Simulation summary

La2RuPd (P4/mmm) / DFT-PBEsol / bulk modulus K 89 GPa
Li₂BaCaSb₂ (lithium barium calcium antimonide) (P-3m1) / r2SCAN+SOC / m_h* (harmonic average over directions) 0.185 m_0
Ir2AgZn4 (Cmmm) / BLYP (remark: doubtful: it includes the strain energy of another functional's geometry) / formation enthalpy -0.2 eV per atom
ZnAl₂SnN₄ (zinc aluminum tin nitride) (I-4) / mBJ / theoretical lowest direct bandgap 2.715 eV
Sn3SiS8 (P-4) / PET-OMAD-S (machine-learned potential) / isotropic shear modulus μ (Hill approximation) 12.10 GPa / E_VRH 29.93 GPa / maximum zone-centre vibrational frequency of the computational cell 526.0 cm^-1 / ΔH_mix relative to SiS₂ (I-42d) and SnS₂ (I-42d) -5.448 meV/atom / polycrystalline Poisson's ratio ν (Hill average) 0.236 / v_L (polycrystal) 3.208 km/s
Cr-Rh compound CrRh (Pmma) / BLYP / cell volume per atom 13 Å^3/atom
periclase (magnesium monoxide) / DFT-PBEsol / bulk modulus K 161 GPa; vs experimental value: bulk modulus = 163 GPa (300 K, adiabatic)
CdZnSnSe4 (I-4) / DFT-HSE06 / formation enthalpy -0.6 eV per atom
Na₂SiP₂ (Ibam) / DFT (LDA) / electron band mass 0.61 m_0
HfSn₂O₆ (hafnium tin oxide) (P-31m) / DFT (LDA) / formation enthalpy -2.6 eV per atom
Al₂BaSe₂Te₂ (Cccm) / DFT-PBEsol / bulk modulus K 26 GPa
Zr₂ZnC (zirconium zinc carbide) (R-3m) / DFT-r2SCAN / average DOS within approximately ±0.2 eV of the Fermi level 0.349 states/eV per atom / average Fermi velocity 4.676 10⁵ m/s / polarization-averaged intraband plasma energy 3.765 eV / ħω_p,ab 4.123 eV / free-carrier plasma energy in the c direction 2.919 eV / mean ρ_0 × λ over crystal directions 18.73 10⁻¹⁶ Ω m²
Ti-In compound Ti₃In (Pm-3m) / DFT-r2SCAN / lattice parameter along the a axis 4.154 Å / D_calc 5.988 g/cm³ / average distance from each atom to its closest neighbor 2.937 Å / min. NN distance for In 2.937 Å
ZrMoGe₄ (zirconium molybdenum germanide) (Cmmm) / DFT-r2SCAN / bulk resistivity at room temperature 23 micro-ohm cm
Sr-Nb-Os-Ga compound SrNbOsGa (F-43m) / CAM-B3LYP / cell volume per atom 18 Å^3/atom
BiYOS₂ (Ima2) / DFT-PBEsol (remark: without LO-TO splitting) / highest Γ-point phonon frequency 523 cm^-1
TaPt₆Si₄ (tantalum platinum silicide) (P-6m2) / DFT-HSE06 / formation enthalpy -0.7 eV per atom
SrAuIn (P-1) / DFT-PBEsol / lattice parameter along the a axis 4.672 Å / cell parameter along the b axis 5.918 Å / length of lattice vector c 6.608 Å / D_calc 8.512 g/cm³ / average distance from each atom to its closest neighbor 2.939 Å / avg. distance from In to its 10 NNs 3.285 Å
CsRb₂MgBr₅ (cesium rubidium magnesium bromide) (Immm), (100) in-plane biaxial strain of +0.75% / PET-MAD-S 1.6+D3(BJ) (machine-learned potential) / total energy per atom referenced to zero strain 0.472 meV/atom / mean biaxial stress (tension positive) 0.280 GPa
full-Heusler Co₂TiGe, +2% (110) biaxial strain, out-of-plane dimension fixed / DFT-PBEsol / magnetic moment per atom 0.5 μB per atom; vs experimental value: unstrained Co2TiGe (L2_1 Heusler, Fm-3m): saturation moment per atom = 0.485 μB (5 K, SQUID magnetometry)
ScCo2Sn (Fm-3m), at 5 GPa / DFT-r2SCAN / average DOS within approximately ±0.2 eV of the Fermi level 0.369 states/eV per atom / average Fermi velocity 4.652 10⁵ m/s / near-E_F spin polarization 45.17 % / largest local spin magnetic moment μ_spin 0.841 μ_B; vs experimental value: ScCo2Sn (Fm-3m) at ambient pressure: ordered moment = 0.55 μB (for Co, magnetization at 5 K)
Eu₂FeH₆ (europium iron hydride) (Fm-3m) / PBEsol+U / cell volume per atom 11 Å^3/atom
Ca3MgPAsI2 (Pm) / DFT-r2SCAN / static k value 11
AgCuAl2O4 (P-6m2), -3.6% biaxial strain in the (0001) plane / MACE-MPA-0 (machine-learned potential) / total energy per atom referenced to zero strain 34.50 meV/atom / mean biaxial stress (tension positive) -15.30 GPa